formula, symmetry, system, functional, remark, result, experiment
Au2Ge, Fm-3m, -, PBEsol, -, atomic volume 19.1 Å^3/atom, -
C2H6Zn, P2_1/c, at 4 GPa, r2SCAN+D3(BJ), -, computed band gap 4.37 eV, -
C26H26Br2N2Te3, P-1, -, LDA, doubtful: it includes the strain energy of another functional's geometry, enthalpy of formation 0.02 eV atom⁻¹, -
FePdNi, I4mm, -, HISS, doubtful: it relaxed to a cell whose proportions differ from the given one's by over 8%, computed band gap 0.00 eV, -
Se6 Ta1 Ti2, C2/m, on the lattice of TaSn2Se6, MVS, -, average DOS within approximately ±0.2 eV of the Fermi level 0.584 states/eV per atom; spin polarisation in the vicinity of the Fermi level 82.46 %; maximum spin magnetic moment on a single atom 0.390 μB, -
Sr2ZrTaO6, Fm-3m, -, MACE-MPA-0 (machine-learned potential), without LO-TO splitting, highest-frequency Γ mode without LO–TO splitting 727 cm-1, -
2H-TaTe2, P63/mmc, -, optB88-vdW, -, enthalpy of formation -0.31 eV atom⁻¹, -
Cu3Ti-type Cu3Sn, -, +1.5% shear strain between [010] and [100], optPBE-vdW, -, computed band gap 0.00 eV, "unstrained Cu3Sn (phase not stated): band gap = 0 eV (a metal, no gap)"
C6HI2N3O6, C2, at 1.5 GPa, r2SCAN+D3(BJ), -, average electron effective mass 3.04 mₑ, -
Pd2 Ti1 Zr1, P4/mmm, -1.5% biaxial strain in the (001) plane, MS-PBEl, -, average DOS within approximately ±0.2 eV of the Fermi level 0.837 states/eV per atom; average vF 4.045 10⁵ m/s; ΔE vs. the undeformed cell 5.160 meV/atom; mean in-plane stress σ∥ (positive = tensile) -3.089 GPa, -
Cu1 Ga2 In2 O8 Zn1, Pm, -, PBEsol+DMFT, -, long-time d-shell moment in the paramagnet (maximum over sites) 0.927 μB; largest instantaneous d-shell magnetic moment 0.967 μB, -
Ni5 V1, F-43m, -, AM05, -, average DOS within approximately ±0.2 eV of the Fermi level 0.848 states/eV per atom, -
AlB2, P6/mmm, -, MACE-MPA-0 (machine-learned potential), without LO-TO splitting, highest-frequency Γ mode without LO–TO splitting 637 cm-1, "highest zone-centre phonon = 980 cm⁻¹ (hexagonal AlB2-type, Raman scattering)"
iron monoaluminide (FeAl), Pnma, -, SevenNet-0 (machine-learned potential), -, enthalpy of formation -0.33 eV atom⁻¹, "FeAl (B2, Pm-3m): formation enthalpy = -50 kJ/mol"
Pd2CoIn, P4/mmm, -, MS1, -, atomic volume 15.3 Å^3/atom, -
La4 Sb1 Se2 Si1, Imma, -, SevenNet-0 (machine-learned potential), -, enthalpy of formation -1.48 eV atom⁻¹, -
BaRhPb3, I4mm, -, PBEsol, -, lowest optical phonon frequency at Γ (imaginary shown as negative) 49.36 cm-1, -
S1 Sc2 Si1, R-3m, -, PBEsol, -, atomic volume 18.4 Å^3/atom, -
As1 Ga4 N1 P2, Cm, -, r2SCAN, -, cell parameter a 12.31 Å; cell parameter along the b axis 3.735 Å; lattice parameter c 6.466 Å; density 4.882 g/cm3; average nearest-neighbour interatomic distance 2.176 Å; lattice parameter β (conventional cell) 100.5 deg, -
Re5 V3, P4/mmm, -, r2SCAN, -, enthalpy of formation -0.30 eV atom⁻¹, -
Y3Pd4As4, Immm, on the lattice of Y3Co4As4, r2SCAN, -, average nearest-neighbour interatomic distance 2.483 Å; Pd-site bond distance averaged over the first neighbor shell 2.369 Å, -
Al2 N1 P1, R3m, at 8 GPa, TM, -, atomic volume 13.9 Å^3/atom, -
Ga2 O6 Sn7, C2/m, -, PET-OMat-S (machine-learned potential), -, polycrystalline shear modulus in the Voigt-Reuss-Hill approximation 17.89 GPa; E_VRH 47.73 GPa; Poisson's ratio (Voigt–Reuss–Hill average) 0.334; longitudinal wave velocity of the polycrystalline aggregate 3.354 km s⁻¹; transverse wave speed cT in a polycrystalline solid 1.675 km s⁻¹; Debye temperature derived from elastic moduli 211.5 K, -
Nb5 Se2, I4/mmm, -, optPBE-vdW, -, atomic volume 19.6 Å^3/atom, -
Co2 Cu2 Ru3, C2/m, -, PBEsol+DMFT, -, long-time d-shell moment in the paramagnet (maximum over sites) 0.601 μB; largest instantaneous d-shell magnetic moment 1.589 μB; quasiparticle mass enhancement factor m*/mb 1.599, -
boron subarsenide (B6As), -, +2.25% shear strain between [0001] and [11-20], HSE06@PBE, -, computed lowest direct band-gap energy E_dir 3.466 eV, "B6As (R-3m): smallest direct gap = 3.46 eV (film, room-temperature spectroscopic ellipsometry)"
Pt2Si3, P-4c2, on the lattice of Co2Si3, N12, -, average DOS within approximately ±0.4 eV of the Fermi level 0.290 states/eV per atom, -
Ca2YPt2PdGa3, Amm2, at 3 GPa, SCAN+rVV10, -, computed band gap 0.00 eV, -
K2TeAt6, I4/m, -, PBEsol, -, average electron effective mass 0.49 mₑ, -
C6 Ge2 Si3 Sn1, P1, -, optB88-vdW, doubtful: it includes the strain energy of another functional's geometry, enthalpy of formation 0.52 eV atom⁻¹, -
BaCa3Mg4P4H4, I4mm, -, r2SCAN50, -, computed band gap 3.92 eV, -
O6 Ru1 Sr1 Te1, P312, -, PBEsol, -, atomic volume 14.1 Å^3/atom, -